Calculated properties

Task: estimate the r2SCAN result for PrGa2Al2 [No. 139].
Answer: shear modulus G 32 GPa and Young's modulus E 85 GPa

Q: What does r2SCAN give for Sc6Ta3C8Br [No. 162]?
A: The crystal density is 7.19 g cm⁻³, the energy relative to competing phases is 146 meV per atom, the atomisation energy per atom is 6.89 eV/atom and the density of states at the Fermi level is 0.12 per eV per atom.

Task: estimate the r2SCAN result for CuZn14Ga3Al6TaV7N32 [No. 1].
Answer: ΔE_f -0.79 eV/atom

Task: estimate the r2SCAN result for Ruddlesden–Popper Sr4Ru3O10 [No. 64].
Answer: elongation of the equilibrium crystal shape 1, flatness of the equilibrium crystal habit 1.51, area fraction of the dominant facet family in the Wulff shape 45 %, area-weighted mean surface energy from the Wulff construction 1.00 J/m^2, nanoparticle formation energy (size 5 nm) -2.068 eV/atom and sphericity of the Wulff shape 0.85

Q: What does r2SCAN give for Li4UO5 [No. 87]?
A: The average volume per atom is 9.9 Å3/atom.

Q: What does r2SCAN give for TaCoAs [No. 62]?
A: The bulk modulus is 227 GPa.

Q: What does r2SCAN give for CoRh2 [No. 189]?
A: The ΔE_f is 0.03 eV/atom.

Task: estimate the HSE06 result for Al2(NH)(NH2)N [No. 4].
Answer: calculated band gap 4.88 eV

Task: estimate the HSE06+D3 result for Mg2Ga2Se3S2 [P-3m1].
Answer: net magnetization 0.00 Bohr magnetons per atom

Q: What does r2SCAN give for Ti4Cd2C3 [No. 164]?
A: The area-weighted mean surface energy from the Wulff construction is 1.36 J/m^2, the area fraction of the dominant facet family in the Wulff shape is 47 %, the flatness of the equilibrium crystal habit is 1.75, the elongation of the equilibrium crystal shape is 1, the sphericity of the Wulff shape is 0.82 and the nanoparticle formation energy (size 5 nm) is -0.587 eV/atom.

Task: estimate the PBEsol result for Ga2Ge2O7 [No. 227].
Answer: average volume per atom 9.7 Å3/atom

Task: estimate the a hybrid's calculation of manganese's light (HSE06 ΔSCF on r2SCAN+U's structure, scaled to measurement) result for Mg2ZnO3 [No. 71].
Answer: E_em(Mn²⁺) 1.7 eV

Task: estimate the r2SCAN result for Ho14Si4As13 [No. 166] (no spin).
Answer: crystal density 7.80 g cm⁻³ and density of states at the Fermi level 0.142 per eV per atom

Task: estimate the r2SCAN+rVV10 result for SnGeO2F4 [P-1].
Answer: net magnetization 0.00 Bohr magnetons per atom

Q: What does rev-vdW-DF2 give for BaH2S4 [No. 4]?
A: The energy relative to competing phases is 44 meV per atom.

Task: estimate the r2SCAN result for Co8Rh [I4/mmm].
Answer: shear modulus G 103 GPa and Young's modulus E 265 GPa

Q: What does BEEF-vdW, on RPBE's structures give for the (0001) surface of RuIrCu2 [P-3m1] (slab: large)?
A: The ΔE_ads of O* (DFT, BEEF-vdW) is 0.57 eV, the CO adsorption energy (BEEF-vdW) is -0.65 eV and the BEEF-vdW adsorption energy difference E_ads(O) − E_ads(CO) is 1.22 eV.

Task: estimate the r2SCAN result for Sr3CrN3 [P63/m].
Answer: surface energy for the energetically favored orientation and termination 0.67 J/m^2 and Φ (lowest-energy face, lowest-energy termination) 2.78 eV

Task: estimate the r2SCAN with the RPA's correction result for a neutral Pt monovacancy in L12 TiPt3.
Answer: V_Pt formation energy (RPA-corrected) 2.20 eV

Q: What does HSE06 give for Ag2CdGeTeSe3 [No. 8]?
A: The calculated minimum vertical gap between the valence and conduction bands is 0.70 eV and the calculated E_gap with SO coupling is 0.62 eV.

Task: estimate the r2SCAN result for ZrTe2O8 [No. 13].
Answer: bulk modulus 97 GPa

Q: What does HSE06 give for Sr2LuNbO6 [P21/c]?
A: The calculated minimum vertical gap between the valence and conduction bands is 4.88 eV.

Task: estimate the r2SCAN+rVV10 result for Cs2RbIn2AlSe6 [No. 5].
Answer: shear modulus G 11 GPa and Young's modulus E 29 GPa

Q: What does r2SCAN give for Ce4NiSb4 [No. 215]?
A: The shear modulus G is 34 GPa and the Young's modulus E is 86 GPa.